Simulation summary

Task: estimate the DFT (r2SCAN) result for Co3Pt (Pm-3m).
Answer: bulk modulus B_0 207 GPa

Q: What does r2SCAN+rVV10 give for CaPb₂SnPo₂Te₂ (Pmmm, No. 47)?
A: The bulk modulus B_0 is 43 GPa.

Task: estimate the DFT (r2SCAN) result for VCoB8 (P21/c).
Answer: bulk modulus B_0 258 GPa

Q: What does DFT (r2SCAN) give for Ba₂VO₄ (I4/mmm, No. 139)?
A: The bulk modulus B_0 is 102 GPa.

Task: estimate the DFT (r2SCAN) result for TiIr₃ (R-3m, No. 166).
Answer: bulk modulus B_0 303 GPa

Q: What does DFT (r2SCAN) give for Ti₂TcIr (Fm-3m, No. 225)?
A: The bulk modulus B_0 is 240 GPa.

Task: estimate the r2SCAN+U result for CdMn2UO6 (R3).
Answer: bulk modulus B_0 132 GPa

Q: What does DFT (PBEsol) give for MgW2MoN6 (R3m)?
A: The bulk modulus B_0 is 318 GPa.

Task: estimate the DFT (r2SCAN) result for Ni₃GaAl₃ (Ia-3d, No. 230).
Answer: bulk modulus B_0 155 GPa

Q: What does DFT (r2SCAN) give for iron diselenide (FeSe₂) (P-42₁m, No. 113)?
A: The bulk modulus B_0 is 15 GPa.
Experimentally, FeSe2 (marcasite, Pnnm) has a bulk modulus of 114.1 GPa (single crystal, 298 K, third-order Birch-Murnaghan fit, K0' fixed at 4.6, single-crystal X-ray diffraction).

Task: estimate the DFT (r2SCAN) result for Ti₅Ga₃O (P6₃/mcm, No. 193).
Answer: bulk modulus B_0 144 GPa

Task: estimate the DFT (r2SCAN) result for VRu3 (Pm-3m).
Answer: bulk modulus B_0 301 GPa

Task: estimate the r2SCAN+rVV10 result for SrAs₂O₆ (P6₃/mcm, No. 193).
Answer: bulk modulus B_0 129 GPa

Q: What does DFT (r2SCAN) give for MgMo₃O₆ (Cm, No. 8)?
A: The bulk modulus B_0 is 112 GPa.

Task: estimate the DFT (r2SCAN) result for HfZr3W2Re6 (P3m1).
Answer: bulk modulus B_0 256 GPa

Task: estimate the r2SCAN+U result for MnF2 (R-3m).
Answer: bulk modulus B_0 69 GPa
In experiments on MnF2 (P42/mnm), the bulk modulus is 88.3 GPa (single crystal, Voigt-Reuss-Hill average of measured single-crystal constants).

Q: What does r2SCAN+rVV10 give for Sr₂AuHg (Fm-3m, No. 225)?
A: The bulk modulus B_0 is 41 GPa.

Task: estimate the DFT (PBEsol) result for FeRhGa₂ (Fm-3m, No. 225).
Answer: bulk modulus B_0 210 GPa

Task: estimate the DFT (r2SCAN) result for BaNi₂N₂ (I4/mcm, No. 140).
Answer: bulk modulus B_0 97 GPa

Task: estimate the r2SCAN+rVV10 result for PbMgCd₄O₂(OH)₆F₄ (Pm, No. 6).
Answer: bulk modulus B_0 98 GPa

Q: What does DFT (r2SCAN) give for Li₄CoFeS₄ (P3m1, No. 156)?
A: The bulk modulus B_0 is 44 GPa.

Task: estimate the DFT (r2SCAN) result for NaMnFeO₅ (Cmc2₁, No. 36).
Answer: bulk modulus B_0 83 GPa

Task: estimate the DFT (r2SCAN) result for Cs₂IF (R-3m, No. 166).
Answer: bulk modulus B_0 15 GPa

Q: What does DFT (r2SCAN) give for NaSnN (P6₃mc, No. 186)?
A: The bulk modulus B_0 is 59 GPa.